Simulation summary

* Mn2UO6 (space group P4_2/mnm, no. 136): r²SCAN+U net magnetic moment 0.0 μB per atom
* Ce3CuGa2Al3 (space group P-62m, no. 189): PBE volume 21 Å³ per atom
* EuPtAlSn (space group Cmc2_1, no. 36): r2SCAN largest atomic moment 6.80 μB, magnetisation 0.92 T, size of the spin polarisation at Fermi level 39 %, lead of parallel spins over the best other order 0.0 meV per magnetic atom
* LaBi(BO3)2 (space group P2_1/m, no. 11): PBE net magnetic moment 0.0 μB per atom
* VO(OH) (space group Pmn2_1, no. 31): HSE06 band gap by HSE06 1.84 eV
* LuF3 (space group P63/m): r²SCAN+rVV10 density 7.77 g/cm³, cohesive energy 6.24 eV/atom [expt.: LuF3 (Pnma): density = 8.3 g/cm³]
* VMnB8 (space group P2/m, no. 10): r2SCAN density 4.30 g/cm³, energy above competing phases 61 meV/atom, cohesive energy 6.03 eV/atom, states at Fermi level 0.14 per eV per atom
* AgAlSi2O6 (space group Fmm2, no. 42): r2SCAN formation energy -2.6 eV per atom
* AcRuO3 (space group Pm-3m, no. 221): r2SCAN formation energy -2.3 eV per atom
* Sr2Ni2O3F2 (space group Fmmm): r2SCAN net magnetic moment 0.0 μB per atom
* MnSO3F2 (space group Cc, no. 9): r²SCAN+U formation energy -2.0 eV per atom
* Pt2CuGa (space group I4/mmm): r2SCAN shear modulus 67.7 GPa, Young's modulus 184 GPa
* scheelite-type RbTcO4: PBE density 3.39 g/cm³, energy above competing phases -264 meV/atom, cohesive energy 5.13 eV/atom
* NaBi(SeO4)2 (space group C2/m, no. 12): HSE06 net magnetic moment 0.0 μB per atom
* CsTbS2 (space group R-3m, no. 166): PBE (remark: 4f moments left out) net magnetic moment 0.0 μB per atom
* LaBiOSe2 (space group R-3m, no. 166): r²SCAN+rVV10 net magnetic moment 0.0 μB per atom
* AgAsS2 (space group P21/c): PBE volume 24 Å³ per atom [expt.: AgAsS2 (R-3): volume = 21.44 Å³/atom (diffraction)]
* CuMgVO4 (space group Cmcm, no. 63): r2SCAN shear modulus 53.8 GPa, Young's modulus 142 GPa
* Mn2O7 (space group Cmm2), no spin: PBE density 1.78 g/cm³, cohesive energy 4.39 eV/atom
* Ba2Sc4Ac2O11 (space group Pmmm): PBE density 6.34 g/cm³, cohesive energy 6.59 eV/atom
* delafossite CuNbN2: r2SCAN shear modulus 62.2 GPa, Young's modulus 170 GPa
* YCuS2 (space group Pnma, no. 62): r²SCAN+rVV10 shear modulus 32 GPa, Young's modulus 85 GPa
* LiBePO4 (space group Pna2_1, no. 33): G0W0 from r²SCAN least direct gap by G0W0 from r2SCAN 10.28 eV, excess of the least direct gap over the band gap by G0W0 from r2SCAN 0.08 eV
* Rb2Co3S4 (space group Ibam): r2SCAN volume 23 Å³ per atom